Calculated properties

Formula, Symmetry, System, Method, Remark, Result, measured
Ca1 H1 N1, "I4mm, no. 107", -, TPSS, -, mean atomic volume 11.8 A^3/atom, -
beta-HfMo2O8, C2/c, +2% biaxial strain in the (001) plane, r2SCAN+rVV10, -, calculated E_g^dir 3.370 eV, -
B19 VPt, "Pmma, no. 51", "ε_[001] = +3%, uniaxial", DFT (PBEsol), without LO-TO splitting, ω_max(Γ) 244 cm^-1, -
As2 Ga2 In1 N1, "Imm2, no. 44", -, PET-OMAD-S (machine-learned potential), -, formation enthalpy -0.10 eV atom⁻¹, -
Ba3 Mg2 Zn1, "P4/mmm, no. 123", -, DFT (PBEsol), -, bulk modulus B 19 GPa, -
Au4 Pt1, "I4/m, no. 87", (100)-plane biaxial strain: +0.75%, HSE06 hybrid DFT, -, calculated VBM–CBM gap 0.00 eV, -
strontium molybdate, "R-3m, no. 166", -, PBEsol+U, -, lowest zone-center optical phonon frequency (negative if imaginary) -274.2 cm^-1; average high-frequency dielectric constant 9.959; mean long-wavelength refractive index 3.156, "SrMoO4 (scheelite, I41/a): refractive index = 1.94 (single crystal)"
Ba2Cd6BiSb, Amm2, -, HSE06 hybrid DFT, -, formation enthalpy -0.49 eV atom⁻¹, -
CaHgBr2, R-3m, -, WC, -, harmonic average of the effective mass of holes over crystal directions 1.244 m₀; C11 24.21 GPa; C12 5.72 GPa; C13 1.65 GPa; C33 15.96 GPa, -
CaTe, P63/mmc, +1.5% uniaxial strain along [1-100], HSE06 hybrid DFT, -, calculated VBM–CBM gap 2.43 eV, unstrained CaTe (Fm-3m): optical gap = 4.1 eV
Au1 Cu1 Sr2, "R3m, no. 160", -, r2SCAN meta-GGA, -, density of electronic states g(E) within roughly 0.2 eV on either side of the Fermi level 0.524 states/eV per atom; direction-averaged ω_p 3.868 eV; in-plane Drude plasma frequency 3.861 eV; ρ × λ (directional average) 21.02 10⁻¹⁶ Ω m²; in-plane ρ_0 × λ (⊥ c) 21.07 10⁻¹⁶ Ω m², -
Sb1 Sc1 Se3, "P21/m, no. 11", "ε_[100] = -1%, uniaxial", r2SCAN+D3(BJ), -, mean atomic volume 26.1 A^3/atom, -
As1 B2 Ga2 P1 Sb2, "C2, no. 5", -, r2SCAN meta-GGA, -, conduction-band effective mass 0.29 m₀, -
Ag1 Pd3, "Pmm2, no. 25", -, r2SCAN meta-GGA, -, calculated VBM–CBM gap 0.00 eV, -
Cu1 Lu1 O1 Te1, "P4/nmm, no. 129", -, r2SCAN+D3(BJ)-ATM, doubtful, harmonic average of the effective mass of holes over crystal directions 0.457 m₀, -
Ag1 Au1 Pd2 Sc2, "Amm2, no. 38", -, r2SCAN meta-GGA, -, mean atomic volume 17.6 A^3/atom, -
Cu2 Ga3, "P-3m1, no. 164", "ε_[0001] = +2.25%, uniaxial", optB88-vdW, without LO-TO splitting, ω_max(Γ) 213 cm^-1, -
C1 Mo1 V1, "P31m, no. 157", -, HSE06 hybrid DFT, doubtful: it includes the strain energy of another functional's geometry, formation enthalpy -0.43 eV atom⁻¹, -
Pd1 Si2 Zr2, "Immm, no. 71", -, mBEEF, -, mean atomic volume 16.7 A^3/atom, -
Cd1 Pb2 Se4 Sn1, "R-3m, no. 166", -, AM05, doubtful: it includes the strain energy of another functional's geometry, formation enthalpy -0.53 eV atom⁻¹, -
Ge3 S2 Se2 Te2, "P3m1, no. 156", -, PET-OMAD-S (machine-learned potential), doubtful: it includes the strain energy of another functional's geometry, formation enthalpy -0.12 eV atom⁻¹, -
ordered In0.75Al0.25P0.75Sb0.25, "Pmm2, no. 25", (100)-plane biaxial strain: +3%, r2SCAN meta-GGA, without LO-TO splitting, ω_max(Γ) 353 cm^-1, -
ordered Sn0.25Ge0.125Si0.625, "P3m1, no. 156", (0001)-plane biaxial strain: -1.6%, OFR2, -, "density of electronic states g(E) within roughly 0.2 eV on either side of the Fermi level 0.093 states/eV per atom; strain energy E_s 6.747 meV atom⁻¹; average in-plane normal stress (+ tensile, − compressive) -2.853 GPa", -
SrAg3Si2, P6/mmm, -, DFT (PBEsol), without LO-TO splitting, ω_max(Γ) 271 cm^-1, -